Fe3CoPt4 (C2/m), +0.5% uniaxial strain along [001]; PBE; volume: 13.9 Å³ per atom
ZrNbCN (R3m); PBEsol; lattice constant a: 3.185 Å; lattice constant c: 15.67 Å; density: 7.604 g/cm³; mean distance to the nearest neighbour: 2.233 Å
Sr2HfPbO6 (P4/mmm); PBEsol; formation energy: -2.58 eV per atom
Zr3N4 (I-43d); PBE0@PBE; theoretical smallest direct gap: 3.566 eV [measured: Zr3N4 (cubic Th3P4 type, I-43d): band gap 1.6 eV (direct; spectroscopy combined with theory, soft X-ray spectroscopy)]
Co3Pt2Cu3 (P4mm); LDA; density of states within about 0.2 eV of the Fermi level: 0.913 states/eV per atom; spin polarisation near the Fermi level: -51.52 %; largest spin moment on one atom: 1.644 μB
Sn3GeSi2N8 (Pm), +1.5% uniaxial strain along [010], other dimensions held; PBE; mean electron effective mass: 0.22 electron masses
Pt3ZnO6 (Cmmm), +1.5% uniaxial strain along [100]; revTPSS; theoretical band gap: 0.29 eV
SnSi5 (P3m1), +1% biaxial strain in the (0001) plane, other dimensions held; PET-MAD-S 1.6 (machine-learned potential); energy relative to the unstrained cell: 2.512 meV/atom; mean in-plane stress, positive in tension: 1.765 GPa
CuPt-ordered Ga2AsSb (R3m), +3% uniaxial strain along [0001]; r2SCAN (remark: doubtful); density of states within about 0.2 eV of the Fermi level: 0.013 states/eV per atom
NiRu (P4/mmm); r2SCAN; density of states within about 0.2 eV of the Fermi level: 1.187 states/eV per atom; mean Fermi velocity: 4.257 10⁵ m/s
ordered SnZr0.5Ti0.5O3 (Pmm2), -1.5% uniaxial strain along [010]; r2SCAN; longest distance from O to its first shell of neighbours: 2.105 Å; mean transverse strain: 0.739 %
MoSi2C3 (P3m1), +1% biaxial strain in the (0001) plane; WC; theoretical band gap: 0.00 eV
monoclinic BaBiO3 (C2/m), +0.5% biaxial strain in the (001) plane; SevenNet-0 (machine-learned potential); volume: 17.3 Å³ per atom [measured: unstrained BaBiO3 (C2/m): volume 16.42 Å³/atom (diffraction)]
ScInO3 (P6_3/mmc); B3LYP; theoretical band gap: 3.72 eV
beta-Ge3N4 (P6_3/m), -2.25% uniaxial strain along [1-100]; PET-OMat-S+D3(BJ) (machine-learned potential); energy relative to the unstrained cell: 4.065 meV/atom; uniaxial stress, positive in tension: -4.535 GPa
PrFe2GaP (I4mm); LDA (remark: doubtful); density of states within about 0.2 eV of the Fermi level: 0.697 states/eV per atom